Calculated properties

Compound  Space group  experiment  Theory  Formation enthalpy [eV atom⁻¹]
rutile WO2  P42/mnm  WO2 (P21/c): formation enthalpy -589.6 kJ/mol (298 K, Kubaschewski thermochemical tables)  RPA@r2SCAN  -1.90